Al3NiCo2 (No. 12) / r²SCAN / lattice parameter along the a axis: 8.360 Å / b: 3.800 Å / lattice constant c: 4.916 Å / density: 6.035 g/cm³ / mean nearest-neighbour distance: 2.398 Å / angle between the a and c axes of the conventional cell: 114.9 deg
AgRh2La2 (No. 10), (001) biaxial strain, ε = +2.4% / r²SCAN / lattice parameter along the a axis: 4.122 Å / b: 3.974 Å / lattice constant c: 7.700 Å / density: 8.079 g/cm³ / mean nearest-neighbour distance: 2.802 Å / shortest center-to-vertex distance in the La coordination polyhedron: 2.926 Å
SnCuLaS3 (No. 11), (001) biaxial strain, ε = -1% / GGA-PBEsol / lattice parameter along the a axis: 3.995 Å / b: 10.67 Å / lattice constant c: 6.656 Å / density: 5.121 g/cm³ / mean nearest-neighbour distance: 2.467 Å / shortest center-to-vertex distance in the Cu coordination polyhedron: 2.309 Å
Sc2SbBi (No. 194), at 1.5 gigapascals / r²SCAN / lattice parameter along the a axis: 4.177 Å / lattice constant c: 13.74 Å / density: 6.730 g/cm³ / mean nearest-neighbour distance: 2.940 Å / average distance from the Sb site to its 6 nearest neighbors: 2.919 Å
FeMnSe2 (No. 115) / rVV10 / lattice parameter along the a axis: 3.583 Å / lattice constant c: 5.878 Å / density: 5.914 g/cm³ / mean nearest-neighbour distance: 2.413 Å
3R-silver aluminium oxide, (0001) biaxial strain, ε = +0.5% / r²SCAN / lattice parameter along the a axis: 2.894 Å / lattice constant c: 18.36 Å / density: 6.244 g/cm³ / mean nearest-neighbour distance: 1.969 Å / shortest center-to-vertex distance in the O coordination polyhedron: 1.922 Å / longest O–X distance (X = first-shell neighbor): 2.109 Å; vs experimental value: unstrained AgAlO2 (R-3m): a = 2.89, c = 18.27 Å
ordered In0.2Ga0.8Sb (No. 160), at 6 gigapascals / r²SCAN / lattice parameter along the a axis: 4.256 Å / lattice constant c: 52.33 Å / density: 6.084 g/cm³ / mean nearest-neighbour distance: 2.589 Å / shortest center-to-vertex distance in the Ga coordination polyhedron: 2.566 Å / longest Ga–X distance (X = first-shell neighbor): 2.594 Å
zirconium(IV) telluride (No. 166), (0001) biaxial strain, ε = +0.5% / r2SCAN+D3(BJ) / lattice parameter along the a axis: 4.006 Å / lattice constant c: 20.86 Å / density: 5.954 g/cm³ / mean nearest-neighbour distance: 2.907 Å / shortest center-to-vertex distance in the Zr coordination polyhedron: 2.907 Å / longest Zr–X distance (X = first-shell neighbor): 2.907 Å; vs experimental value: unstrained ZrTe2 (P-3m1): density = 6.38 g/cm³
ordered In0.4Al0.6N (No. 160) / r²SCAN / lattice parameter along the a axis: 3.256 Å / lattice constant c: 40.51 Å / density: 5.098 g/cm³ / mean nearest-neighbour distance: 1.929 Å / shortest center-to-vertex distance in the In coordination polyhedron: 2.088 Å / longest In–X distance (X = first-shell neighbor): 2.178 Å
NaHClBr (No. 8), (100) biaxial strain, ε = +1.5% / r²SCAN / lattice parameter along the a axis: 7.479 Å / b: 4.460 Å / lattice constant c: 6.778 Å / density: 2.263 g/cm³ / mean nearest-neighbour distance: 1.903 Å
PdAu5 (Cmmm) / r²SCAN / lattice parameter along the a axis: 4.140 Å / b: 12.20 Å / lattice constant c: 4.052 Å / density: 17.71 g/cm³ / mean nearest-neighbour distance: 2.855 Å
BaSbAs (Cmmm), at 4.5 GPa / r²SCAN / lattice parameter along the a axis: 4.260 Å / b: 19.07 Å / lattice constant c: 4.375 Å / density: 6.243 g/cm³ / mean nearest-neighbour distance: 2.952 Å
WSnO4 (Pnna), +0.5% biaxial strain in the (001) plane / HSE / lattice parameter along the a axis: 5.678 Å / b: 11.77 Å / lattice constant c: 5.013 Å / density: 7.270 g/cm³ / mean nearest-neighbour distance: 1.882 Å / shortest center-to-vertex distance in the Sn coordination polyhedron: 2.186 Å; vs experimental value: WSnO4 (Pnna): a = 5.627, b = 11.649, c = 4.997 Å (diffraction, on the paper's own axes)
zirconium trialuminide (No. 221), at 12 gigapascals / r²SCAN / lattice parameter along the a axis: 3.964 Å / density: 4.591 g/cm³ / mean nearest-neighbour distance: 2.803 Å; vs experimental value: ZrAl3 (L1_2, Pm-3m) at ambient pressure: a = 4.08 Å; ZrAl3 (I4/mmm) at ambient pressure: density = 4.098 g/cm³ (X-ray density)
InMoHf2 (No. 123) / r²SCAN / lattice parameter along the a axis: 3.450 Å / lattice constant c: 6.709 Å / density: 11.81 g/cm³ / mean nearest-neighbour distance: 2.914 Å
GeSiC (No. 44), ε_[100] = +1.5%, uniaxial / r²SCAN / lattice parameter along the a axis: 3.443 Å / b: 3.426 Å / lattice constant c: 14.62 Å / density: 4.343 g/cm³ / mean nearest-neighbour distance: 2.060 Å / shortest center-to-vertex distance in the C coordination polyhedron: 1.995 Å
ordered Mg0.8Zn0.2Se (No. 160), at 3 gigapascals / r²SCAN / lattice parameter along the a axis: 4.089 Å / lattice constant c: 50.27 Å / density: 3.815 g/cm³ / mean nearest-neighbour distance: 2.493 Å / shortest center-to-vertex distance in the Mg coordination polyhedron: 2.511 Å / longest Mg–X distance (X = first-shell neighbor): 2.533 Å
GaTaO4 (Cmmm) / GGA-PBEsol / lattice parameter along the a axis: 6.487 Å / b: 6.697 Å / lattice constant c: 3.022 Å / density: 7.961 g/cm³ / mean nearest-neighbour distance: 1.979 Å
GaIn2Te3 (No. 164), (0001) biaxial strain, ε = +1% / r²SCAN / lattice parameter along the a axis: 4.364 Å / lattice constant c: 10.52 Å / density: 6.529 g/cm³ / mean nearest-neighbour distance: 3.057 Å / shortest center-to-vertex distance in the In coordination polyhedron: 3.057 Å / longest In–X distance (X = first-shell neighbor): 3.116 Å
CN (No. 58), (010) biaxial strain, ε = +0.8% / r²SCAN / lattice parameter along the a axis: 3.969 Å / b: 5.273 Å / lattice constant c: 2.385 Å / density: 3.462 g/cm³ / mean nearest-neighbour distance: 1.437 Å / shortest center-to-vertex distance in the N coordination polyhedron: 1.437 Å; vs experimental value: CN (Pnnm): a = 3.935 Å (single crystal, synchrotron single-crystal XRD, on the paper's own axes)
CsCl-type iron monosilicide, at 6 gigapascals / r²SCAN / lattice parameter along the a axis: 2.709 Å / density: 7.009 g/cm³ / mean nearest-neighbour distance: 2.346 Å / shortest center-to-vertex distance in the Fe coordination polyhedron: 2.346 Å / longest Fe–X distance (X = first-shell neighbor): 2.346 Å / volume strain ε_V: -2.100 %; vs experimental value: FeSi (Pm-3m): a = 2.77 Å (film, X-ray diffraction); FeSi (cubic, P213) at ambient pressure: density = 6.21 g/cm³
ordered In0.2Ga0.6Al0.2N (No. 160), (0001) biaxial strain, ε = +1.6% / HSE / lattice parameter along the a axis: 3.278 Å / lattice constant c: 39.52 Å / density: 5.704 g/cm³ / mean nearest-neighbour distance: 1.948 Å / shortest center-to-vertex distance in the Ga coordination polyhedron: 1.923 Å / longest Ga–X distance (X = first-shell neighbor): 1.994 Å
ZnRu2V (No. 123), at 4 gigapascals / r²SCAN / lattice parameter along the a axis: 2.975 Å / lattice constant c: 5.913 Å / density: 10.10 g/cm³ / mean nearest-neighbour distance: 2.560 Å / shortest center-to-vertex distance in the Ru coordination polyhedron: 2.548 Å / longest Ru–X distance (X = first-shell neighbor): 3.038 Å
zinc-blende cadmium(II) selenide / r²SCAN / lattice parameter along the a axis: 6.138 Å / density: 5.496 g/cm³ / mean nearest-neighbour distance: 2.658 Å / mean separation ⟨d⟩ between cadmium and its 4 closest neighbors: 2.658 Å; vs experimental value: a = 6.05 Å (β (cubic)), density = 5.66 g/cm³ (zinc blende)
Ti5NbC6 (No. 164) / r²SCAN / lattice parameter along the a axis: 3.083 Å / lattice constant c: 15.07 Å / density: 5.414 g/cm³ / mean nearest-neighbour distance: 2.171 Å
Al4GaInN3P3 (No. 8), ε_[100] = +3%, uniaxial / r²SCAN / lattice parameter along the a axis: 19.10 Å / b: 3.523 Å / lattice constant c: 5.715 Å / density: 3.691 g/cm³ / mean nearest-neighbour distance: 2.054 Å / shortest center-to-vertex distance in the In coordination polyhedron: 2.211 Å
Zn5CdS5Se (No. 156) / r²SCAN / lattice parameter along the a axis: 3.890 Å / lattice constant c: 19.23 Å / density: 4.473 g/cm³ / mean nearest-neighbour distance: 2.356 Å
rutile-type iridium(IV) oxide, ε_[110] = +2%, uniaxial / r²SCAN / lattice parameter along the a axis: 4.531 Å / lattice constant c: 3.143 Å / density: 11.54 g/cm³ / mean nearest-neighbour distance: 1.971 Å / shortest center-to-vertex distance in the Ir coordination polyhedron: 1.952 Å / longest Ir–X distance (X = first-shell neighbor): 2.006 Å; vs experimental value: unstrained IrO2 (rutile, P42/mnm): a = 4.49, c = 3.14 Å; unstrained IrO2 (tetragonal, P42/mnm): density = 11.66 g/cm³
Y2CoSn3 (Cm) / r²SCAN / lattice parameter along the a axis: 10.90 Å / b: 4.535 Å / lattice constant c: 7.255 Å / density: 7.087 g/cm³ / mean nearest-neighbour distance: 2.678 Å / angle between the a and c axes of the conventional cell: 129.3 deg
ordered Mg0.75Zn0.25O (No. 12), (010) biaxial strain, ε = +1.6% / r²SCAN / lattice parameter along the a axis: 10.04 Å / b: 2.961 Å / lattice constant c: 5.245 Å / density: 4.376 g/cm³ / mean nearest-neighbour distance: 2.111 Å / shortest center-to-vertex distance in the O coordination polyhedron: 2.102 Å
Ba2SrPbPt2O6 (Cm), -0.8% biaxial strain in the (010) plane / HSE / lattice parameter along the a axis: 13.55 Å / b: 4.019 Å / lattice constant c: 7.492 Å / density: 8.944 g/cm³ / mean nearest-neighbour distance: 2.197 Å / shortest center-to-vertex distance in the O coordination polyhedron: 2.020 Å
kesterite-type copper zinc tin selenide, ε_[001] = -2%, uniaxial / r²SCAN / lattice parameter along the a axis: 5.743 Å / lattice constant c: 11.16 Å / density: 5.660 g/cm³ / mean nearest-neighbour distance: 2.437 Å / shortest center-to-vertex distance in the Se coordination polyhedron: 2.408 Å / longest Se–X distance (X = first-shell neighbor): 2.581 Å; vs experimental value: unstrained Cu2ZnSnSe4 (I-4): density = 5.67 g/cm³; unstrained Cu2ZnSnSe4 (tetragonal, I-4): a = 5.694 Å